Computed values

SCAN run on CsCl-type calcium telluride, pressure: 1.5 GPa (remark: doubtful: the gap is so narrow that the bands may be crossed or inverted) finished: calculated smallest direct gap = 0.128 eV
r²SCAN run on LaFeO3 (R-3c), spins 90° spiral finished: magnetic moment = 0.00 μB per atom; vs observed: LaFeO3 (orthorhombic perovskite, Pnma): saturation moment per atom = 0.0088 μB (single crystal, in a saturating field, weak ferromagnetic moment of canted antiferromagnet)
PET-MAD-S 1.6 (machine-learned potential) run on Ta4Ti3 (P6/mmm, No. 191) finished: formation energy = 0.12 eV per atom
MACE-MPA-0 (machine-learned potential) run on IrPt5 (C2/m, No. 12), pressure: 16 GPa finished: bulk modulus = 352 GPa
r2SCAN50 run on chalcopyrite-type zinc silicon phosphide finished: calculated band gap = 4.10 eV; vs observed: band gap = 2.1 eV (chalcopyrite)
BEEF-vdW run on C16H22Br6F2N2Pb (P-1) finished: electron effective mass = 2.67 electron masses
r²SCAN run on Ti12Cu3Ni (I4/mmm, No. 139), +1% [110] uniaxial strain finished: density of states within about 0.4 eV of the Fermi level = 1.032 states/eV per atom, energy relative to the unstrained cell = 0.548 meV/atom, uniaxial stress, positive in tension = 1.035 GPa
HSE run on Y2ScInN4 (C2, No. 5) finished: energy relative to the Pmmm order = -18.11 meV/atom
rMS-RPBEl run on FeCo2In (P4/mmm, No. 123) (remark: doubtful: it includes the strain energy of another functional's geometry) finished: formation energy = 0.06 eV per atom
GGA-PBEsol run on MoPtGe (Pnma) finished: formation energy = -0.22 eV per atom
r²SCAN run on Cu2FeAlO4 (P-3m1, No. 164) (remark: doubtful: the run may have ended in a false, metastable or unconverged electronic or spin state) finished: density of states within about 0.2 eV of the Fermi level = 0.431 states/eV per atom, spin polarisation near the Fermi level = 10.15 %, largest spin moment on one atom = 2.562 μB
PET-OMat-S (machine-learned potential) run on MgMnRh2 (Fm-3m, No. 225) (remark: not the ground state) finished: volume = 14.2 Å³ per atom
r²SCAN run on SnTaMoS6 (P3m1, No. 156), pressure: 3 GPa finished: density of states within about 0.2 eV of the Fermi level = 0.317 states/eV per atom
GGA-PBEsol run on Cu4Cd2Ge2SeSTe6 (Cm, No. 8), -1.5% (001) biaxial strain finished: lattice constant a = 11.40 Å, lattice constant b = 8.358 Å, lattice constant c = 8.596 Å, density = 6.086 g/cm³, mean distance to the nearest neighbour = 2.438 Å, shortest distance from Se to its first shell of neighbours = 2.376 Å
r2SCAN+D3(BJ) run on C4H16Cl4FeN2 (P21/c, No. 14), pressure: 2 GPa finished: volume = 9.8 Å³ per atom; vs observed: C4H16Cl4FeN2 (P21/c) at ambient pressure: volume = 11.92 Å³/atom (173 K, diffraction)
GW (G₀W₀@r2SCAN) run on C6H8N2 (P21/c), at 4.5 GPa finished: calculated smallest direct gap = 4.870 eV